Pb2Ag2Y (No. 139) / HSE / calculated band gap: 0.0 eV
Ag2S3 (No. 43) / HSEsol / calculated band gap: 1.9 eV
Zn4RhIrSr2 (No. 38), +2.25% shear strain between [001] and [100] / HSE / calculated band gap: 0.0 eV
EuOBr (No. 129), +2.4% uniaxial strain along [001] / rev-vdW-DF2 / calculated band gap: 0.0 eV
NbCuO3 (No. 14), +1.6% biaxial strain in the (100) plane / HSE / calculated band gap: 1.8 eV; vs experiment: unstrained NbCuO3 (C2/m): band gap 2.0 eV
Ag2InAsS4 (Fmm2) / M06-SX (remark: doubtful: the cells may differ in a second way, such as a distortion that only some of them made, so their differences needn't come from the stated change) / calculated band gap: 1.6 eV
ZnMgO2 (No. 12), +3% biaxial strain in the (001) plane / r²SCAN / calculated band gap: 2.5 eV; vs experiment: ZnMgO2 (alloy, P63mc): band gap 4.5 eV (film)
Al3BN2Sb2 (No. 6) / HSE06+D3(BJ) / calculated band gap: 0.0 eV
Bi2Ca5O2 (No. 123) / TPSSh / calculated band gap: 1.3 eV
wurtzite CdO (P63mc), started as wurtzite / HSE / calculated band gap: 1.1 eV; vs experiment: CdO (Fm-3m): optical gap 2.29 eV (polycrystal, direct, Burstein-shifted, electron concentration 0.9 to 1.6e20 cm-3, photocurrent quantum yield spectra)
TiSnPtSe6 (P312), at 2 GPa / B3LYP (remark: doubtful) / calculated band gap: 0.8 eV
GeC (No. 194), -3.6% uniaxial strain along [0001], other dimensions held / r²SCAN+rVV10 / calculated band gap: 0.4 eV
SrIr3In2 (P6/mmm) / HSE / calculated band gap: 0.0 eV
CCl3F3Si (C2/m), at 6 GPa / r²SCAN+rVV10 / calculated band gap: 6.5 eV
AlInPSb (No. 11) / r²SCAN / calculated band gap: 0.0 eV
V2SnPt2S10 (Cm), on the lattice of V2SnPt2Se10 / HSE06+D3(BJ) / calculated band gap: 0.0 eV
CH4N2O (No. 14) / SCAN0 / calculated band gap: 7.2 eV
WSSe (No. 187), P-6m2 order with 0% unlike pairs / HSE06@PBE / calculated band gap: 1.2 eV; vs experiment: WSSe (P3m1): optical gap 1.9 eV (film, 1 layer, 0 K, photoluminescence)
Sn2Ag5 (No. 2), +1.6% biaxial strain in the (010) plane / HSE / calculated band gap: 0.0 eV
C18H10Br2N2 (No. 14) / SCAN / calculated band gap: 2.3 eV
SnZrHf2Se8 (No. 12) / BEEF-vdW / calculated band gap: 0.0 eV
MoTa3N2 (No. 156), -1.5% biaxial strain in the (0001) plane / HISS+SOC / calculated band gap: 0.0 eV
Ta2ZnO6 (No. 5), -1.2% biaxial strain in the (001) plane / mBEEF / calculated band gap: 4.5 eV; vs experiment: unstrained Ta2ZnO6 (Pbcn): band gap 4.36 eV
Ti4Bi2NaCsO12 (No. 38), -1.5% biaxial strain in the (001) plane / r²SCAN / calculated band gap: 2.9 eV
Mg2BeSeTe2 (No. 44), +2.4% biaxial strain in the (010) plane, other dimensions held / HSE / calculated band gap: 2.6 eV
Zr5SSe9 (No. 156), -3% biaxial strain in the (0001) plane / HSE06+D3 / calculated band gap: 0.5 eV
Zn5Cd3S4Se4 (No. 156), at 6 GPa / HSE / calculated band gap: 1.9 eV
Zn2OCl2 (No. 70), +0.5% uniaxial strain along [001] / GGA-PBEsol / calculated band gap: 2.3 eV
GaAuSTe (No. 156), on the lattice of InGaSTe / SG4 / calculated band gap: 0.0 eV
ZnMgGeSiAs4 (No. 82) / HSE / calculated band gap: 1.7 eV
SnSc6Te10 (R-3m), -1.5% biaxial strain in the (0001) plane / rev-vdW-DF2 (remark: doubtful: the gap is so narrow that the bands may be crossed or inverted) / calculated band gap: 0.1 eV
TaBiBa2O6 (No. 12), -1.5% biaxial strain in the (010) plane / r²SCAN / calculated band gap: 2.8 eV; vs experiment: TaBiBa2O6 (R-3): band gap 3.2 eV (film, 40 nm, optical absorption)